DFT results

Formula, Symmetry, Case, Functional, Remark, Result, observed
trigonal Al2InSb3, P3m1, -, rVV10, doubtful, electronic DOS in a window of about ±0.2 eV centered on the Fermi energy 0.518 states/eV per atom, -
tetragonal Nb2PbSrO6, P4/mmm, +2% uniaxial strain along [001], PBE, -, computed energy band gap 0.00 eV, -
CsLaMoO5, P4/nmm, -, r2SCAN, doubtful: it includes the strain energy of another functional's geometry, ΔH_f -2.80 eV per atom, -
monoclinic AlGa2LuO6, Cm, -, MACE-MPA-0 (machine-learned potential), -, bulk modulus 141 GPa, -
rhombohedral AlGaSe3, R32, -, MACE-MPA-0+D3(BJ) (machine-learned potential), -, lowest zone-center optical phonon frequency (negative if imaginary) 53.52 cm⁻¹, -
ZrNb2MoN4, P-3m1, -1% biaxial strain in the (11-20) plane, PBEsol, -, strain-induced change in total energy 4.208 meV/atom; average of the two in-plane principal stresses (tension taken as positive) -6.080 GPa, -
monoclinic HgCd2BeTe4, Pm, +0.75% biaxial strain in the (010) plane, PBE, -, largest Hg–ligand distance in the first coordination shell 2.884 angstrom; perpendicular strain ε_⊥ along the (010) normal -0.598 %, -
tetragonal barium peroxide, -, -0.8% biaxial strain in the (100) plane, PBEsol, -, lowest zone-center optical phonon frequency (negative if imaginary) 163.3 cm⁻¹; ⟨ε_∞⟩ 3.691; n_∞ (orientational average) 1.921, "unstrained BaO2 (I4/mmm): refractive index = 1.775 (at 589 nm, middle principal value)"
rocksalt indium nitride, -, -, SevenNet-l3i5 (machine-learned potential), without LO-TO splitting, highest Γ-point phonon frequency 263 cm⁻¹, "InN (F-43m): highest zone-centre phonon = 457 cm⁻¹ (film, Raman scattering)"
MnPd2, Pnma, +2% biaxial strain in the (001) plane, r2SCAN, -, net spin moment 0.00 μB per atom, -
γ-Ca2SiO4, Pnma, +2.4% biaxial strain in the (010) plane, PET-MAD-S 1.6 (machine-learned potential), -, volume per atom 14.1 A^3/atom, unstrained Ca2SiO4 (Pnma): volume = 14.02 Å³/atom (diffraction)
beta-indium monoselenide, -, -, PBEsol, -, computed lowest direct band-gap energy E_dir 0.273 eV, "band gap = 1.27 eV (300 K, optical absorption)"
orthorhombic Al2GaNAs2, Imm2, -, PET-OMAD-S (machine-learned potential), -, volume per atom 18.1 A^3/atom, -
monoclinic TaCrTe4, P2/m, -, rev-vdW-DF2, -, net spin moment 0.42 μB per atom, -
InCu2GaO4, P-3m1, -, MACE-MPA-0 (machine-learned potential), -, single-crystal elastic constant C44 27.30 GPa; Poisson's ratio (Voigt–Reuss–Hill average) 0.347; polycrystalline P-wave velocity 5.579 km/s; isotropic aggregate V_S 2.697 km/s; elastic-constant Debye temperature T_D 384.4 K, -
hexagonal ZrN (zirconium nitride), P6_3/mmc, started as P-3m1, LAK, -, electronic DOS in a window of about ±0.2 eV centered on the Fermi energy 0.272 states/eV per atom; energy difference ΔE vs. the rock salt (B1) structure 39.32 meV/atom, -
rhombohedral Mn12SmC6, R-3m, -, PBE, -, a-axis length 9.286 angstrom; c-axis lattice parameter 7.561 angstrom, -
vacancy-ordered double perovskite potassium hexabromoplatinate, -, "+3% biaxial strain in the (001) plane, other dimensions held", LDA, -, computed energy band gap 0.82 eV, -
GeO2, C2/c, -, HSE06@PBE, -, computed energy band gap 5.48 eV, "GeO2 (rutile, P42/mnm): band gap = 4.68 eV (10 K, optical absorption)"
TiWSi4, Amm2, -1% uniaxial strain along [100], vdW-DF-C09, -, electronic DOS in a window of about ±0.2 eV centered on the Fermi energy 0.560 states/eV per atom, -
cubic double perovskite cesium silver indium bromide, -, -, TPSS, -, computed energy band gap 0.38 eV, "optical gap = 2.36 eV (powder, diffuse reflectance)"
tetragonal InPd6Fe, P4/mmm, -, PBE, -, volume per atom 15.6 A^3/atom, -
monoclinic NbTa3O10, Pm, -, revPBE, -, ΔH_f -2.77 eV per atom, -
trigonal AlGaN2, P3m1, -3% biaxial strain in the (0001) plane, HSE06@PBE, -, computed energy band gap 3.80 eV, -
tetragonal Pb2ZrTiO6 (PZT 50/50), P4mm, +1% uniaxial strain along [100], PBE, -, strain-induced change in total energy 0.505 meV/atom; tension-positive uniaxial stress 0.942 GPa, -
Au7Cu, C2/m, "+3% biaxial strain in the (100) plane, other dimensions held", EAM (force field), -, strain-induced change in total energy 28.52 meV/atom; average of the two in-plane principal stresses (tension taken as positive) 8.576 GPa, -
PbCdF4, R-3m, -, PBE, -, ΔH_f -2.27 eV per atom, -
Hg2AsI, P3m1, -, PBEsol, -, ΔH_f -0.06 eV per atom, -
rhombohedral AlGaO3, R-3, at 8 GPa, PET-OMAD-S (machine-learned potential), -, volume per atom 8.8 A^3/atom, -
MoP, P-6m2, -1.6% uniaxial strain along [0001], PBEsol, -, electronic DOS in a window of about ±0.2 eV centered on the Fermi energy 0.395 states/eV per atom; Fermi velocity averaged over the Fermi surface 6.209 10⁵ m/s; strain-induced change in total energy 4.877 meV/atom; tension-positive uniaxial stress -6.758 GPa, -
MoTaTe4, -, two-dimensional crystal, PBEsol, -, work function Φ 5.03 eV, -
orthorhombic Ti2ZrPb3O9, Cmm2, at 5 GPa, PBE, -, lowest zone-center optical phonon frequency (negative if imaginary) 37.84 cm⁻¹, -